Calculated properties

ZrSnS₄ [P3m1]
functional: r2SCAN+D3(BJ)
V/N: 23 A^3/atom

Fe₃Co₂Mn [P4/mmm], -3% biaxial strain in the (001) plane
functional: PBE
V/N: 11 A^3/atom

ordered MnSe₀.₅Te₀.₅, ultrathin sheet
functional: LDA
remark: doubtful
WF: 4.7 eV

cubic perovskite YAlO₃ [Pm-3m], on the lattice of InAlO3
functional: PBE
calculated bandgap: 2.8 eV

TiRu₃O₈ [C2/m]
functional: r2SCAN
cell parameter a: 9.063 Å
unit cell dimension b: 6.107 Å
c: 4.549 Å
crystal density: 6.320 g cm⁻³
⟨d_NN⟩: 1.940 Å
β angle of the conventional unit cell: 90.28 degrees

zinc-blende AlP, +1.6% biaxial strain in the (111) plane
functional: PBEsol
m_h* (harmonic average over directions): 0.342 m_e
strain energy: 5.943 meV/atom
mean in-plane stress σ_∥ (positive = tensile): 2.847 GPa

ordered Zr₀.₅Ti₀.₅Se₂ [P2/m]
functional: r2SCAN+D3(BJ)
V/N: 24 A^3/atom
observed: volume 23.13 Å³/atom (diffraction)

ordered Hf₀.₂₅Zr₀.₇₅O₂ [Pmm2], -3% biaxial strain in the (001) plane
functional: PBEsol
V/N: 11 A^3/atom

SnGeO4 [P321], at 0.5 GPa
functional: PBEsol
remark: doubtful: two programs disagree under PBEsol
m_h* (harmonic average over directions): 1.665 m_e

ordered LiTa₀.₅Nb₀.₅O₃ [C2/m]
functional: MACE-MPA-0 (machine-learned potential)
V/N: 13 A^3/atom

ordered PbHf₀.₅Ti₀.₅O₃ [P4/mmm]
functional: WC
remark: doubtful: it includes the strain energy of another functional's geometry
formation energy per atom: -2.6 eV/atom

Co₄GeTi [P-6m2]
functional: r2SCAN
remark: doubtful
magnetic moment: 0.6 μ_B/atom

Pb₃Sn₂Se₂Te₃ [I4mm], -1.5% uniaxial strain along [110]
functional: PBE
mean transverse strain ε_trans: 0.184 %

ordered W₀.₅Mo₀.₅Te₂ [P-6m2], at 3 GPa
functional: LDA
calculated lowest direct band-gap energy E_dir: 0.861 eV

rutile MgF₂ [P4₂/mnm], +1.6% uniaxial strain along [110]
functional: PBEsol+D3
V/N: 11 A^3/atom
observed: unstrained MgF2 (P42/mnm): volume 10.73 Å³/atom (diffraction)

LaOs3Si2 [P6/mmm], +2% uniaxial strain along [11-20], other dimensions held
functional: PET-OMat-S (machine-learned potential)
strain energy: 5.753 meV/atom
σ_uniaxial (tensile > 0): 5.247 GPa

Al₃PAs₂ [P3m1]
functional: GFN1-xTB (tight binding)
remark: without LO-TO splitting
highest optical phonon frequency at Γ: 408 cm^-1

ZrNiAl [P-62m], on the lattice of YNiAl
functional: PBEsol
calculated bandgap: 0.0 eV

CoSi [Pmmn]
functional: PET-OMat-S (machine-learned potential)
minimum optical phonon frequency ω_min at the Γ point (imaginary modes negative): 161.9 cm^-1

Li₂MnN₂ [P-3m1], -0.75% uniaxial strain along [1-100]
functional: PBEsol
remark: without LO-TO splitting
highest optical phonon frequency at Γ: 679 cm^-1

zinc-blende MoN
functional: PET-OMAD-S (machine-learned potential)
remark: doubtful: it includes the strain energy of another functional's geometry
formation energy per atom: -0.2 eV/atom
observed: MoN (phase not stated): formation enthalpy -17 kcal/mol

RbMnSb [P4/nmm], on the lattice of CsMnSb
functional: PBE
magnetic moment: 0.0 μ_B/atom

AlB₂Sb₃ [Cmc2₁], at 16 GPa
functional: r2SCAN
DOS near E_F (about ±0.4 eV): 0.092 states/eV per atom

LiZnN [P2₁/c]
functional: PBEsol
compression modulus: 77 GPa